First-principles data

Q: What does PET-OMat-S (machine-learned potential) give for T2-MgAl2C2 (P-3m1)?
A: The formation energy per atom is -0.11 eV/atom.

Q: What does GGA-PBEsol give for Cu₂MnSnTe₄ (I4̄2m)?
A: The formation energy per atom is -0.07 eV/atom.

Task: estimate the GGA-PBE result for ScLuAl₂O₆ (P3̄m1).
Answer: formation energy per atom -3.27 eV/atom

Task: estimate the MACE-MPA-0 (machine-learned potential) result for MgZn₃O₄ (P3m1).
Answer: formation energy per atom -1.87 eV/atom

Task: estimate the rev-vdW-DF2 result for GaN (P-6m2).
Answer: formation energy per atom -0.23 eV/atom
Experimentally, GaN (P63mc) has a formation enthalpy of -160 kJ/mol (298 K, thermochemical tables).

Task: estimate the SevenNet-0+D3(BJ) (machine-learned potential) result for MgZn₂O₃ (P3m1) (P3m1 order with 17% unlike pairs).
Answer: formation energy per atom -1.90 eV/atom

Task: estimate the PET-MAD-S 1.6 (machine-learned potential) result for In₄NPSb₂ (R3m).
Answer: formation energy per atom 0.01 eV/atom

Task: estimate the PET-OMat-S (machine-learned potential) result for SnGe₃Se₃Te (Pm) (remark: doubtful: it includes the strain energy of another functional's geometry).
Answer: formation energy per atom -0.21 eV/atom

Task: estimate the PBE+U result for Mg2Ni2Nb2O9 (P-3c1).
Answer: formation energy per atom -2.60 eV/atom

Q: What does PBEsol+D3(BJ) give for Hg₃SiO₅ (P4/nmm) (remark: doubtful: it includes the strain energy of another functional's geometry)?
A: The formation energy per atom is -1.23 eV/atom.

Task: estimate the SCAN result for HfZrNb₂O₈ (C222) (remark: doubtful: it includes the strain energy of another functional's geometry).
Answer: formation energy per atom -3.24 eV/atom

Q: What does GGA-PBEsol give for Sn₂Sc₂SeTe₄ (Cm)?
A: The formation energy per atom is -0.81 eV/atom.

Task: estimate the PBEsol+SOC result for IrAgCuAl₉ (P4mm) (remark: doubtful: it includes the strain energy of another functional's geometry).
Answer: formation energy per atom -0.15 eV/atom

Q: What does GGA-PBEsol give for vanadia (Pmm2)?
A: The formation energy per atom is -2.09 eV/atom.
When V2O5 (Pmmn) is measured, the formation enthalpy is -1551 kJ/mol (powder, 298 K, standard enthalpy quoted from the CRC Handbook).

Q: What does PBE+D4 give for As₂Te₂Se (R3m)?
A: The formation energy per atom is -0.04 eV/atom.

Task: estimate the GGA-PBEsol result for TaWMo₂ (Cmm2).
Answer: formation energy per atom -0.07 eV/atom